First-principles data

Q: What does PBEsol give for Ni₄Ag₅Sn₃ (No. 156) (at 6 gigapascals)?
A: The lattice constant a is 4.369 Å, the cell parameter along the c axis is 10.86 Å, the density is 10.46 g/cm³, the average nearest-neighbor distance is 2.589 Å, the shortest Ag–neighbor distance in the first coordination shell is 2.564 Å and the longest Ag–neighbour distance in the first coordination sphere is 3.400 Å.

Task: estimate the MACE-MPA-0 (machine-learned potential) result for BiIn3O6 (R3) (+2% biaxial strain in the (11-20) plane).
Answer: elastic strain energy 6.014 meV per atom and ⟨σ_∥⟩ (tension positive) 3.347 GPa

Q: What does PBE give for Ba₂SeI₂ (No. 72) (remark: doubtful)?
A: The average electron effective mass is 0.63 m_0.

When YNbO4 (C2/c) is measured, the volume is 12.36 Å³/atom (diffraction).
Task: estimate the PET-MAD-S 1.6 (machine-learned potential) result for YNbO4 (P2/c).
Answer: average volume per atom 12.2 Å3/atom

Task: estimate the PBEsol result for Al2PAs (P3m1).
Answer: calculated band gap 1.21 eV

Experiment gives unstrained CaSb2O6 (P-31m) a volume of 13.27 Å³/atom (294 K, diffraction).
Q: What does PBEsol give for PbSb2O6-type CaSb₂O₆ (ε_biax = +0.8% in the (10-10) plane)?
A: The average volume per atom is 13.6 Å3/atom.

Task: estimate the SevenNet-0 (machine-learned potential) result for In2TeS (R-3m) (at 1.5 GPa).
Answer: average volume per atom 26.5 Å3/atom

Task: estimate the MACE-MPA-0 (machine-learned potential) result for Mn₂CoCuGe₂ (No. 187).
Answer: heat of formation -0.13 eV per atom

Task: estimate the PET-OMat-S (machine-learned potential) result for Pd₂CuSn (No. 156).
Answer: heat of formation 0.00 eV per atom

Q: What does GFN1-xTB (tight binding) give for GeSi₅C₆ (No. 156)?
A: The calculated minimum direct band gap is 3.059 eV.

In experiments on Mg2Ni (P6222), the volume is 17.25 Å³/atom (diffraction).
Q: What does EAM (force field) give for hexagonal Mg2Ni (P6222) (remark: doubtful: it relaxed to a cell whose proportions differ from the given one's by over 8%)?
A: The average volume per atom is 19.2 Å3/atom.

Q: What does revPBE give for B2 RuSi (fixed RuAl cell) (remark: doubtful)?
A: The density of states within about 0.2 eV of the Fermi energy is 0.146 states/eV per atom.

Task: estimate the PBE result for Pt₆SbP (No. 107).
Answer: average volume per atom 16.6 Å3/atom

Task: estimate the PBE result for rock-salt ZrN (Fm-3m) (remark: without LO-TO splitting).
Answer: highest optical phonon frequency at Γ 477 cm^-1

Task: estimate the SevenNet-l3i5 (machine-learned potential) result for Ta₄VC₅ (No. 166).
Answer: softest optical mode frequency at q = 0 (negative if unstable) 77.36 cm^-1

Task: estimate the HSE06@PBE result for SnSi₃O₈ (No. 5).
Answer: calculated minimum direct band gap 5.502 eV

Q: What does PBE give for half-Heusler LuNiSb?
A: The compression modulus is 95 GPa.

Task: estimate the PET-OMat-S (machine-learned potential) result for Hf₃TaTi₄Si₈ (No. 6).
Answer: compression modulus 153 GPa

Q: What does CHGNet 0.3.0 (machine-learned potential) give for Ba2InGaO4F2 (I4/mmm)?
A: The average volume per atom is 14.7 Å3/atom.

Q: What does PBE give for skutterudite LaRu₄Sb₁₂?
A: The average volume per atom is 24.3 Å3/atom.

Q: What does r2SCAN give for Mn₂PCl (No. 160)?
A: The largest on-site spin moment is 4.059 μB.

Q: What does r2SCAN give for SiGe₅N₈ (No. 6)?
A: The average volume per atom is 12.0 Å3/atom.

Q: What does PBEsol give for YGaAlN₃ (No. 12) (fixed YScAlN₃ cell)?
A: The harmonic mean of the directional hole effective masses is 0.718 m_0.

Task: estimate the PBE+D3(BJ) result for In4Se3S (P3m1) (-1% biaxial strain in the (0001) plane).
Answer: lattice constant a 3.947 Å, cell parameter along the c axis 16.54 Å, density 5.419 g/cm³, average nearest-neighbor distance 2.615 Å, shortest Se–neighbor distance in the first coordination shell 2.635 Å and longest Se–neighbour distance in the first coordination sphere 2.638 Å

Q: What does PBEsol give for LiFeMn2O6 (R3)?
A: The harmonic mean of the directional hole effective masses is 2.284 m_0 and the largest on-site spin moment is 3.367 μB.

Q: What does PET-OMat-S (machine-learned potential) give for hexagonal MoP ([11-20] axis strained uniaxially by +3.6%)?
A: The elastic strain energy is 14.18 meV per atom and the uniaxial stress (tension positive) is 8.463 GPa.

Task: estimate the PBEsol result for AlSb (No. 63) ([010] axis strained uniaxially by -1.5%).
Answer: softest optical mode frequency at q = 0 (negative if unstable) 64.39 cm^-1

Task: estimate the PET-OMat-S (machine-learned potential) result for FeZnSn₈ (No. 21).
Answer: heat of formation 0.03 eV per atom

Task: estimate the MACE-MPA-0 (machine-learned potential) result for Ti2Pt2GeSi (Pmn21) (+1% uniaxial strain along [010]).
Answer: average volume per atom 15.5 Å3/atom

Q: What does MACE-MPA-0 (machine-learned potential) give for IrWO₅ (No. 38) (ε_biax = +1.6% in the (001) plane)?
A: The average volume per atom is 14.0 Å3/atom.

When GeO2 (P42/mnm) is measured, the formation enthalpy is -580 kJ/mol, or -2 eV/atom (α, tetragonal).
Q: What does PBEsol give for rutile GeO₂ (remark: doubtful)?
A: The heat of formation is -1.76 eV per atom.

Task: estimate the PBEsol result for CsBaClI₂ (No. 47).
Answer: average volume per atom 48.8 Å3/atom